Simulation summary

formula	space group	system	method	remark	result	lab value
NiPt2Fe	#119	-	GGA-PBEsol	-	enthalpy of formation -0.14 eV/atom	-
Ni4HfMg3	#123	-	PBEsol+DMFT	-	largest lasting magnetic moment of any d shell in the paramagnetic regime 0.101 μ_B; largest equal-time local magnetic moment of any d shell 0.981 μ_B; QP mass enhancement 1.242	-
CsAgCl2	P4/nmm	(100) surface, 12.4 Å film	r²SCAN+D4	-	VBM depth below vacuum 5.41 eV	-
Li2HCl	#166	-	LDA	-	theoretical band gap 3.78 eV	-
Na2Mn3Cl8	R-3m	Se substituting for Cl (3-fold site), 1 in 16	r²SCAN	-	M_tot per cell 29 μ_B; highest spin magnetic moment among all atomic sites 4.535 μ_B	-
gallium monosulfide	#166	substitutional iron on the sulfur site, 1/26 substitution	PBEsol0	-	theoretical maximum gap around the Fermi energy 2.608 eV; theoretical energy gap between occupied and unoccupied states 2.608 eV; M_tot per cell 2 μ_B; highest spin magnetic moment among all atomic sites 2.961 μ_B	GaS (3-layer polytype, R-3m): band gap 2.55 eV (film, room-temperature photoluminescence)
Au2CaSr2	#127	substitutional cadmium on the calcium site, 1/6 substitution	GGA-PBEsol	-	mean density of states in a window of roughly ±0.4 eV centred on EF 0.581 states/eV per atom	-
Li2GeZrSe4	P2/m	Sb substituting for Se (next to 1 Ge, 3 Li and 2 Zr), 1 in 16	HSE06	-	theoretical energy gap between occupied and unoccupied states 0.000 eV	-
Pt7Pd5Sc2Mg2	#121	-	r²SCAN+SOC	-	mean density of states in a window of roughly ±0.4 eV centred on EF 0.766 states/eV per atom	-
V2K2HF3Cl4	#69	-	GGA-PBEsol	-	average volume per atom 19.2 A^3/atom	-
PdFr2Sb	#38	-	PET-MAD-S 1.6 (machine-learned potential)	-	average volume per atom 41.3 A^3/atom	-
WSTe	-	Bi substituting for Te in a sheet, 1 in 12	TM	-	M_tot per cell 1 μ_B; highest spin magnetic moment among all atomic sites 0.172 μ_B	-
Ga5AlTi8	#12	-	GGA-PBEsol	-	longitudinal sound speed in the polycrystalline material 6.733 km/s; transverse wave speed cT in a polycrystalline solid 4.173 km/s; ΘD (elastic) 551.4 K	-
FeRuBa2O6	#225	substitutional osmium on the iron site, 1/4 substitution	GGA-PBEsol	not the ground state	highest spin magnetic moment among all atomic sites 3.509 μ_B	-
La2Cs2SSe3	#156	substitutional arsenic on the selenium site (site 2 of 3), with 8.33% arsenic	LDA	-	M_tot per cell 1 μ_B; highest spin magnetic moment among all atomic sites 0.233 μ_B	-
antifluorite dimagnesium germanide	#225	(110) surface plane, slab thickness = 6.7 Å	GGA-PBEsol	-	WF 4.12 eV	-